According to DFT-LDA, the yttrium lead carbide Y3PbC (Pm-3m, no. 221) has a mean density of states in a window of roughly ±0.2 eV centred on EF of 0.429 states/eV per atom. According to HSE, theta-TaN (P-6m2) (+1.5% biaxial strain in the (10-10) plane) (remark: without LO-TO splitting) has a highest optical phonon frequency at Γ of 535 1/cm. At the PET-OMat-S (machine-learned potential) level, the rubidium potassium selenide RbKSe5 (Cm, no. 8) (remark: without LO-TO splitting) shows a highest optical phonon frequency at Γ of 241 1/cm. At the MACE-MPA-0 (machine-learned potential) level, Na2Ge2O5 (C2/m, no. 12) (remark: without LO-TO splitting) shows a highest optical phonon frequency at Γ of 828 1/cm. According to MGGAC, MgSnPAs (Cc, no. 9) has a mh* (harmonic average over directions) of 0.354 m_e. According to SCAN, the titanium rhodium telluride Ti6RhTe2 (P-62m, no. 189) has a mean density of states in a window of roughly ±0.2 eV centred on EF of 0.780 states/eV per atom. At the GGA-PBEsol level, MgGeN2 (R3m, no. 160) (remark: doubtful: the gap is so narrow that the bands may be inverted) shows a mh* (harmonic average over directions) of 0.292 m_e. According to HSE, the Li-Pd-Sn compound LiPd2Sn (Fm-3m, no. 225) (on the lattice of ZrPd2Sn) has a mean density of states in a window of roughly ±0.2 eV centred on EF of 0.358 states/eV per atom and a ⟨vF⟩ of 10.02 10⁵ m/s. At the DD-r2SCANH level, RaMgSbH (P3m1) shows a theoretical bandgap of 2.74 eV. At the HSEsol level, chalcopyrite CuGaSe2 (I-42d) shows a theoretical minimum direct energy gap of 1.411 eV. Experimentally, it has a band gap of 1.68 eV (bulk). At the r²SCAN level, the lithium sodium indium chloride Li2NaInCl6 (R3, no. 146) (-1.6% biaxial strain in the (10-10) plane) shows an atomic volume of 21.7 Å^3/atom. At the r²SCAN level, Cd2Zn2S3Te (R3m, no. 160) (-2% biaxial strain in the (0001) plane) shows an atomic volume of 23.8 Å^3/atom. At the DFT-LDA level, In2SnSTe2 (P3m1) shows an E_form of -0.34 eV/atom. According to GGA-PBEsol, the Ru-Pt-Cu-Al compound RuPt2CuAl2 (P-4m2, no. 115) has a mean density of states in a window of roughly ±0.2 eV centred on EF of 0.700 states/eV per atom, an arithmetic mean of the Voigt and Reuss shear moduli of 24.89 GPa, an E_Hill of 71.12 GPa, an elastic stiffness constant C11 of 194.5 GPa, an elastic stiffness constant C12 of 141.4 GPa and an elastic stiffness constant C13 of 155.3 GPa. At the r²SCAN level, the zirconium titanium oxide ZrTiO4 (C2, no. 5) (remark: without LO-TO splitting) shows a highest optical phonon frequency at Γ of 663 1/cm. In experiments on ZrTiO4 (alloy, Pbcn), the highest zone-centre phonon is 799 cm⁻¹ (Raman spectroscopy). At the HSE level, the La-In-Al compound La3In2Al (P-3m1, no. 164) shows a mean density of states in a window of roughly ±0.2 eV centred on EF of 0.310 states/eV per atom. At the PET-OMat-S (machine-learned potential) level, the cesium scandium selenide CsScSe2 (R3m, no. 160) shows a lowest q = 0 optical phonon frequency ν_opt (minus sign if imaginary) of 57.11 1/cm. According to HSE06+D3, GaOCl (P2_1/m, no. 11) (remark: doubtful: it relaxed to a cell whose proportions differ from the given one's by over 8%) has a theoretical bandgap of 3.95 eV. At the HSE level, the sodium tin magnesium telluride Na2SnMg2Te4 (C2/m, no. 12) shows an E_form of -0.82 eV/atom. At the GGA-PBEsol level, the scandium gallium aluminum nitride ScGa3Al4N8 (P3m1, no. 156) shows an E_form of -1.14 eV/atom. According to r²SCAN, SiGe (Fmmm, no. 69) (-1.5% biaxial strain in the (001) plane) has a cell parameter a of 3.857 Å, a cell parameter along the b axis of 9.354 Å, a c-axis length of 9.814 Å, a D_calc of 3.779 g/cc, a mean nearest-neighbour (NN) spacing of 2.369 Å and a distance from silicon to the closest atom in its first coordination shell of 2.329 Å. At the r²SCAN level, Ba4Au2AsP (P2/m, no. 10) shows an E_form of -1.07 eV/atom. At the PET-OMAD-S (machine-learned potential) level, Mg3PtGa3Ge2 (P-62m) shows an elastic stiffness constant C44 of 32.81 GPa, a ν (Hill average) of 0.329, a polycrystalline longitudinal elastic wave velocity vl of 4.266 km/s, a polycrystalline transverse sound velocity of 2.156 km/s and a Debye characteristic temperature from elastic data of 276.8 K. According to HSE06+BSE, the lithium thallium zirconium fluoride LiTlZrF6 (P312, no. 149) (-1.5% biaxial strain in the (0001) plane) has a binding energy of the lowest Q = 0 exciton of 1.940 eV, a first bright exciton energy EX of 4.952 eV and an index of refraction n at a wavelength of 589 nm accounting for electron-hole attraction of 1.705.